Computed values

LiNbO3-type ZnSnO3 [R3c], +4.5% uniaxial strain along [1-100] | DFT (r2SCAN) | low-frequency dielectric constant 17.5
orthorhombic RuB2, (100) in-plane biaxial strain of -0.5% | HISS | atomic volume 8.7 Å3/atom [experimental value: unstrained RuB2 (Pmmn): volume = 8.97 Å³/atom (diffraction)]
TaIrPtNi [Pmmm, #47] | DFT (r2SCAN) | E_f -0.59 eV atom⁻¹
ordered TiPtGe0.5Si0.5 [R3m, #160], (0001) in-plane biaxial strain of -2% | DFT-PBEsol (remark: without LO-TO splitting) | highest Γ-point phonon frequency 333 cm^-1
TiV5 [P-3m1] | DFT (r2SCAN) | density ρ 6.048 g/cm^3 | mean nearest-neighbour (NN) spacing 2.578 angstrom | unit cell dimension a 4.232 angstrom | lattice parameter c 5.356 angstrom | average distance from the Ti site to its 8 nearest neighbors 2.653 angstrom
ordered BeSnP1.5Sb0.5 [C2, #5] | TASK | directional harmonic mean hole mass ⟨1/m_h*⟩⁻¹ 0.192 m0
AlB2-type MgB2 | DFT (LDA) | atomic volume 9.2 Å3/atom [experimental value: volume = 9.68 Å³/atom (diffraction)]
V4AuGa [Cmmm, #65] | hybrid DFT (HSE06) (remark: without LO-TO splitting) | highest Γ-point phonon frequency 314 cm^-1
α-AuTi3 [Pm-3m] | hybrid DFT (HSE06) | atomic volume 16.7 Å3/atom [experimental value: volume = 17.83 Å³/atom (diffraction)]
YCu3B2 [P6/mmm, #191] | DFT-PBEsol | density of states within about 0.2 eV of the Fermi energy 0.548 states/eV per atom | VRH shear modulus G 79.10 GPa | E_Hill 204.8 GPa | elastic stiffness constant C11 268.1 GPa | elastic stiffness constant C12 91.91 GPa | elastic stiffness constant C13 141.8 GPa
LaNaOSe [P4/nmm] | MS1 | atomic volume 21.4 Å3/atom
PdPbF6 [R-3, #148], (0001) in-plane biaxial strain of -2% | GW (G₀W₀@HSE06) | calculated direct band gap 5.580 eV
SeOCl2 [P21/m] | DFT (LDA) (remark: doubtful: it relaxed to a cell whose proportions differ from the given one's by over 8%) | lowest q = 0 optical phonon frequency ν_opt (minus sign if imaginary) 42.71 cm^-1
Li2YScSe3S [Pm, #6] | hybrid DFT (HSE06) | calculated band-gap energy 2.32 eV
Pt3Ni2Au [P4/mmm, #123] | DFT-PBEsol (remark: without LO-TO splitting) | highest Γ-point phonon frequency 248 cm^-1
SnCd4Se4Te [R3m, #160], fixed SnGe4Se4Te cell | hybrid DFT (HSE06) | calculated band-gap energy 0.00 eV
SrAg2Se2 [P-3m1, #164] | revTPSS | calculated band-gap energy 0.61 eV
Nb3PtN [Pmmm] | MS-PBEl | density of states within about 0.2 eV of the Fermi energy 0.740 states/eV per atom
ordered Ti0.75Hf0.25Al2 [P3m1, #156] | DFT (r2SCAN) (remark: doubtful) | ρ_ph(300 K) in the ab plane 35.27 micro-ohm cm | c-axis ρ_e-ph at room temperature 24.05 micro-ohm cm | electron-phonon coupling constant λ 0.127 | electron mean free path λ (300 K) 15.06 nm
VPt5 [P4/mmm, #123] | DFT-PBEsol | E_f -0.27 eV atom⁻¹
ordered Rb0.5Na0.5Ag2AuS2 [C2/m, #12] | r2SCAN+D3(BJ) (remark: doubtful: it includes the strain energy of another functional's geometry) | RbAg2AuS2–NaAg2AuS2 mixing energy (C2/m endmembers as reference) 3.401 meV atom⁻¹
K3In2GaO6 [C2/m] | SevenNet-l3i5 (machine-learned potential) | VRH shear modulus G 43.38 GPa | E_Hill 111.4 GPa | Poisson's ratio from the Hill-averaged bulk and shear moduli 0.284 | aggregate compressional wave velocity V_P 5.382 km s⁻¹ | shear sound speed (polycrystalline) 2.957 km s⁻¹ | Debye temperature Θ_D from the average sound velocity 404.3 K
NbTiGe [I4/mmm, #139], fixed HfTiGe cell | DFT (r2SCAN) (remark: without LO-TO splitting) | highest Γ-point phonon frequency 343 cm^-1
Bi2Sb2SeTe5 [C2/m] | rVV10 | VRH shear modulus G 19.47 GPa | E_Hill 49.09 GPa | frequency of the highest optical mode at Γ in the computed cell 150.1 cm^-1 | Sb4SeTe5–Bi4SeTe5 mixing energy (C2/m endmembers as reference) 5.223 meV atom⁻¹ | Poisson's ratio from the Hill-averaged bulk and shear moduli 0.261
AgTaF6 [P4_2/mcm, #132] | DFT-PBEsol | E_f -2.68 eV atom⁻¹
Cs4TlI4Cl [I4, #79], ε = +1.6% along [100], all other strain components zero | DFT-PBEsol (remark: without LO-TO splitting) | highest Γ-point phonon frequency 111 cm^-1
TiSe2 [P6_3mc, #186], (0001) in-plane biaxial strain of +1.6% | rVV10 | density of states within about 0.2 eV of the Fermi energy 0.370 states/eV per atom | E_strain 4.447 meV atom⁻¹ | half-trace of the in-plane stress tensor (compression negative) 1.932 GPa
MgLaAgIn [F-43m, #216] | DFT (r2SCAN) (remark: without LO-TO splitting) | highest Γ-point phonon frequency 173 cm^-1
BaSrSnS4 [Ama2, #40] | MACE-MPA-0 (machine-learned potential) | atomic volume 29.5 Å3/atom
L12 TiAl3, +1% [110] uniaxial strain | MEAM (force field) | atomic volume 16.5 Å3/atom
Zr2CS [R3m] | WC | atomic volume 15.0 Å3/atom [experimental value: Zr2CS (P63/mmc): volume = 15.12 Å³/atom (diffraction)]
Al3NAs2 [P3m1] | DFT (r2SCAN) | atomic volume 18.4 Å3/atom